Computed values

[revPBE] MgFeTe2 (P-4m2) (remark: not the ground state): calculated band-gap energy = 0.00 eV
[DFT-PBEsol] rhombohedral PbHgSSe (R3m), at a pressure of 2 GPa: calculated band-gap energy = 0.00 eV
[DFT-PBEsol] FeNiBP (Pm): calculated band-gap energy = 0.00 eV
[PBE0@PBE] monoclinic W2Mo2S3Te5 (Pm), biaxial ε_∥ = -1.2%, (001) plane: calculated band-gap energy = 1.46 eV
[PW91] cubic strontium stannate (Pm-3m), at a pressure of 7.5 GPa: calculated band-gap energy = 1.74 eV; vs lab value: SrSnO3 (Pnma) at ambient pressure: band gap = 3.88 eV (powder, optical absorption edge)
[DFT-HSE06] tetragonal lanthanum oxytelluride (I4/mmm): calculated band-gap energy = 2.89 eV
[revPBE+D3] GaAlN2 (R-3m): calculated band-gap energy = 2.32 eV
[DFT (LDA)] rhombohedral CdZnPbGeO6 (R3): calculated band-gap energy = 0.52 eV
[HSE06@PBE] monoclinic Na2HfWO6 (C2): calculated band-gap energy = 5.32 eV
[LAK] Hg2AsF (P-6m2): calculated band-gap energy = 0.00 eV
[DFT-PBEsol] Pb2ZrTiO6 (I4mm), +2% biaxial strain in the (100) plane: calculated band-gap energy = 2.05 eV
[HSE06+D3(BJ)-ATM] orthorhombic Y3Sc4GaN8 (Pmmm), -2% axial strain in the [100] direction: calculated band-gap energy = 1.07 eV
[DFT-PBEsol] CuSbS2 (R3m), at 4 GPa: calculated band-gap energy = 0.00 eV; vs lab value: CuSbS2 (Pnma): band gap = 1.5 eV (direct, p-type)
[DFT-HSE06] TiSe2, sheet, on the lattice of SnSe2: calculated band-gap energy = 1.07 eV
[HSE06@PBE] trigonal Mo4SSe7 (P3m1): calculated band-gap energy = 1.03 eV
[DFT-PBEsol] orthorhombic LaBiAl2O6 (Imm2): calculated band-gap energy = 2.89 eV
[B3LYP] hexagonal SnMoS4 (P-6m2), biaxial ε_∥ = -1%, (0001) plane: calculated band-gap energy = 1.19 eV
[WC] marcasite FeS2 (Pnnm): calculated band-gap energy = 0.82 eV
[DFT-PBE] GaTa (Cmmm): calculated band-gap energy = 0.00 eV
[revPBE] trigonal MgZnSSe (P3m1), biaxial ε_∥ = +2%, (0001) plane: calculated band-gap energy = 1.74 eV
[TPSS] monoclinic In6AlN2As5 (Cm): calculated band-gap energy = 0.00 eV
[PBE+U] rhombohedral InCrO3 (R3c): calculated band-gap energy = 2.00 eV
[DFT-PBE] rhombohedral aluminum carbide: calculated band-gap energy = 1.42 eV; vs lab value: band gap = 3.0 eV (approximate value)
[HSE06@PBE] hexagonal tin carbide (P63mc): calculated band-gap energy = 1.45 eV
[DFT-PBEsol] tetragonal ZrTiCo2Bi2 (P-4m2), lattice fixed to that of ZrTiCo2Sb2: calculated band-gap energy = 0.96 eV
[GW (G₀W₀@PBE)] tetragonal GaAl2As3 (I-4m2), biaxial ε_∥ = -1%, (001) plane: calculated band-gap energy = 1.97 eV
[DFT-r2SCAN] TaMo3C4 (Pm-3m): calculated band-gap energy = 0.00 eV
[LAK] rhombohedral RuCo3Si4 (R3), -4.5% axial strain in the [1-100] direction: calculated band-gap energy = 0.00 eV
[DFT-PBEsol] westerveldite (iron arsenide), biaxial ε_∥ = +1.5%, (100) plane: calculated band-gap energy = 0.00 eV; vs lab value: unstrained FeAs (Pnma): band gap = 0 eV (metallic, no gap)
[DFT-PBE] orthorhombic TiNiGe2 (Pmn21), -2.25% axial strain in the [100] direction: calculated band-gap energy = 0.00 eV
[GW (G₀W₀@PBE)] tetragonal hafnium titanate (I-4m2): calculated band-gap energy = 4.01 eV; vs lab value: HfTiO4 (orthorhombic, Pbcn): optical gap = 3.42 eV (film, annealed, indirect allowed transition, XPS Hf:Ti 0.38:0.62, optical absorption)
[GW (G₀W₀@PBE)] GaAl3N4 (P-43m), at 8 GPa: calculated band-gap energy = 4.82 eV; vs lab value: Al0.75Ga0.25N (alloy, wurtzite, P63mc): band gap = 5.25 eV (film, 300 K, deep-UV photoluminescence)